Within PBE+D3(BJ), hafnium tetrachloride (P2/c) is found to have a formation energy per atom of -1.96 eV per atom. In the lab, it shows a formation enthalpy of -991.6 kJ/mol. GeSc2Se2Te2 (Imm2) was studied in PBEsol, where its formation energy per atom equals -0.99 eV per atom. Within PBE+D3(BJ), a sheet of KYF2I2 (R3m) (1 layer) is found to have a formation energy per atom of -2.42 eV per atom. AlGaPSb (Pm) was studied in PET-OMat-S (machine-learned potential), where its formation energy per atom equals -0.25 eV per atom. Within LDA, brookite (titanium dioxide) is found to have a formation energy per atom of -3.40 eV per atom. When TiO2 (Pbca) is measured, the formation enthalpy is -941.8 kJ/mol (brookite, 298 K). Within rev-vdW-DF2, titanium orthosilicate (C2) (remark: doubtful: it includes the strain energy of another functional's geometry) is found to have a formation energy per atom of -2.99 eV per atom. rhombohedral germanium telluride was studied in r²SCAN, where its formation energy per atom equals -0.04 eV per atom. When GeTe (R3m) is measured, the formation enthalpy is -7.8 kcal/mol (298 K). HfSnGe2Si2N8 (P1) was studied in r²SCAN (remark: doubtful: it includes the strain energy of another functional's geometry), where its formation energy per atom equals -0.59 eV per atom. Sn4S5TeSe2 (Cm) was studied in LDA, where its formation energy per atom equals -0.41 eV per atom. GeSi3 (P3m1) was studied in PBE (remark: doubtful: it includes the strain energy of another functional's geometry), where its formation energy per atom equals 0.03 eV per atom. Within r²SCAN, PbSb2Te4 (R-3m) (remark: doubtful: it includes the strain energy of another functional's geometry) is found to have a formation energy per atom of -0.23 eV per atom. the Sr-La compound SrLa (P-6m2) was studied in PBEsol, where its formation energy per atom equals 0.17 eV per atom. Within r²SCAN, In2Ga3As5 (Cm) is found to have a formation energy per atom of -0.41 eV per atom. Within PET-MAD-S 1.6 (machine-learned potential), hafnium titanium nitride (Hf2TiN3) (I4/mmm) is found to have a formation energy per atom of -1.94 eV per atom. HfZrSn2S4Se4 (C2/m) was studied in PBE+D3(BJ), where its formation energy per atom equals -0.90 eV per atom. tin lead selenide (Sn3PbSe4) (Pm-3m) was studied in PBEsol, where its formation energy per atom equals -0.45 eV per atom. Within r²SCAN, anti-CdCl2-type cesium oxide (R-3m) is found to have a formation energy per atom of -1.14 eV per atom. Experimentally, it has a formation enthalpy of -1.19 eV/atom (298 K). Within MACE-MPA-0 (machine-learned potential), scandium gallium aluminum nitride (Sc3Ga2AlN6) (Cm) is found to have a formation energy per atom of -1.22 eV per atom. Ti2HfCN2 (Immm) was studied in PBE, where its formation energy per atom equals -1.47 eV per atom. GaSe (P-6m2) was studied in MACE-MPA-0 (machine-learned potential) (remark: doubtful: it includes the strain energy of another functional's geometry), where its formation energy per atom equals -0.60 eV per atom. Measurements on it find a formation enthalpy of -159 kJ/mol, or -0.824 eV/atom (298 K). Within PET-OMat-S (machine-learned potential), the Pd-Ni-Ga-Al compound PdNiGaAl (P4mm) is found to have a formation energy per atom of -0.60 eV per atom. TaNbAsP (Cm) was studied in PBEsol, where its formation energy per atom equals -0.86 eV per atom. Mg6SiSnGe (Imm2) was studied in PBE+D3(BJ), where its formation energy per atom equals -0.19 eV per atom. Within PET-OMat-S (machine-learned potential), nickel indium antimonide (Ni4InSb) (P-6m2) is found to have a formation energy per atom of -0.08 eV per atom.